Stillinger-Weber (force field) predicts that Zn₅SSe₃Te (Imm2) (remark: without LO-TO splitting) has a highest-frequency Γ mode without LO–TO splitting of 429 cm-1.

EAM (force field) predicts that MgCu3 (R-3m) has a lowest zone-centre optic mode frequency (negative when imaginary) of 70.74 cm-1.

r2SCAN+rVV10 predicts that a neutral boron vacancy defect (Vac(B)) (site 3 of 3) in ω-tungsten diboride (48-atom cell, B-rich) (remark: doubtful: it includes the strain energy of another functional's geometry) has an E_f of -0.06 eV.

rev-vdW-DF2 gives a freestanding sheet of SnBiSbTe₄ (P2₁/m) (2 layers) a mean NN distance of 3.067 angstrom, a separation of the outermost nuclei along the surface normal of 25.17 angstrom and a mean interlayer distance of 13.95 angstrom.

r2SCAN gives the (110) facet of chalcopyrite copper gallium sulfide (I4̄2d) (7.5 Å film) an ionization potential of 5.47 eV.

In experiments on the (100) surface of Ga2O3 (C2/m), the electron affinity is 4 eV (single crystal, (100) face, photoemission spectroscopy). PBE0@PBE gives the (100) facet of beta-gallium oxide (18.2 Å film) an electron affinity (EA) of 4.33 eV.

PBE gives LuCoMnSi₂ (I4̄m2) a mean density of states in a window of roughly ±0.4 eV centred on E_F of 0.762 states/eV per atom, a DOS spin polarization near E_F of -39.58 % and a highest spin magnetic moment among all atomic sites of 1.734 μB.

PBEsol gives the (100) facet of SrCu₂As₂ (I4/mmm) (4.1 Å film) a work function Φ of 3.46 eV.